| formula | space group | case | expt. | method | calculated band gap [eV] |
|---|---|---|---|---|---|
| Sn5Ge3O8 | I4mm | on the lattice of Pb5Ge3O8 | - | HSE | 1.69 |
| Sc3CoGa3Ge2 | P-62m | +1.5% uniaxial strain along [1-100] | - | HSE | 0.00 |
| YTaN2O | P21/c | - | YTaN2O (alloy, Pnma): band gap = 2.1 eV (diffuse reflectance) | HSE | 2.74 |
| PbZnSSe | #166 | - | - | AM05 | 0.00 |
| ZrGe | #194 | - | ZrGe (Pnma): band gap = 0 eV (metallic, no gap) | HSE | 0.00 |
| Cl | #64 | 1.5 GPa | - | DD-PBE0 | 5.23 |
| BaSr2S3 | #12 | - | - | PBEsol+SOC | 2.13 |
| Rh3IrAl4 | #123 | 5 GPa | - | HSE12s | 0.00 |
| MgSb2O6 | #162 | - | MgSb2O6 (P42/mnm): optical gap = 4.3 eV (powder, optical) | GGA-PBEsol | 2.17 |
| In2Si2P3Br3 | - | isolated sheet, keeping the Al2Si2P3Br3 lattice | - | GW (G₀W₀@r²SCAN) | 2.88 |
| Cd3BeSSe3 | #156 | - | - | HSE | 1.84 |
| hexagonal HgO | - | - | HgO (Pnma): band gap = 2.15 eV (300 K) | MVS | 1.32 |
| TiSn3SSe7 | P3m1 | at 3 GPa | - | HSE06+D3(BJ) | 0.35 |
| AuZrP2 | #129 | - | - | r²SCAN | 0.00 |
| PbSi3C2Ge2 | #8 | 1.5 GPa | - | SCAN | 0.00 |
| Sc2FeTl4Sn2 | I4/mmm | on the lattice of Sc2FeAl4Sn2 | - | r²SCAN | 0.00 |
| AlGaTe3 | #25 | - | - | HSE03 | 0.89 |
| Co3PdPt2 | #38 | in the ferromagnetic phase | - | vdW-DF2 | 0.00 |
| RbLiPb2S3 | #8 | - | - | HSE | 2.20 |
| Ba2AuO2F | #166 | - | - | HSE | 3.60 |
| CsRb3Cd4O2Se4 | #1 | - | - | HSE | 2.42 |
| CsAgCdSe2 | #119 | - | - | BLYP | 0.76 |
| GeTi2C2Sn | #119 | - | - | GGA-PBEsol | 0.00 |
| InAlAs2 | #156 | - | - | HSE | 1.14 |